zinc-blende CuBr, (111) in-plane biaxial strain of +1% by r2SCAN → directionally averaged hole effective mass (harmonic mean) 0.644 m0, energy difference ΔE with respect to the unstrained lattice 0.878 meV per atom, average in-plane stress (tensile positive) 0.687 GPa [expt.: unstrained CuBr (F-43m): hole mass = 1.4 m_e (weighted average)]
HfTiCSi (space group R3m), (0001) in-plane biaxial strain of +4.5% by PBE → DOS near E<sub>F</sub> (about ±0.2 eV) 0.480 states/eV per atom, ⟨v<sub>F</sub>⟩ 4.269 10⁵ m/s, energy difference ΔE with respect to the unstrained lattice 38.31 meV per atom, average in-plane stress (tensile positive) 9.631 GPa
Fe<sub>3</sub>PtNi<sub>8</sub> (space group Pmmm), (001) in-plane biaxial strain of -3% by PBEsol → DOS near E<sub>F</sub> (about ±0.4 eV) 0.917 states/eV per atom, spin polarization near the Fermi level -54.41 %, maximum spin magnetic moment on a single atom 2.833 μ_B, energy difference ΔE with respect to the unstrained lattice 20.18 meV per atom, average in-plane stress (tensile positive) -10.45 GPa
AgCuS (space group Cmcm) by PBEsol → longest Cu–neighbour distance in the first coordination sphere 2.258 Å
AlGaO<sub>3</sub> (space group R32) by HSEsol → calculated E<sub>g</sub>^dir 5.986 eV [expt.: AlGaO3 (alloy, R-3c): band gap = 6.45 eV (film, XPS energy-loss onset)]
ZrTe<sub>2</sub> (space group P-3m1) by LDA (remark: without LO-TO splitting) → highest optical phonon frequency at Γ 223 cm-1
K<sub>3</sub>Cr<sub>2</sub>Co<sub>2</sub>O<sub>8</sub> (space group Pmmn) by PBE+U → lattice parameter a 2.998 Å, b-axis lattice constant 12.28 Å, lattice constant c 10.17 Å
ScCu<sub>2</sub> (space group I4/mmm), at 2.5 GPa by PET-OMat-S (machine-learned potential) → volume per atom 14.8 Å3/atom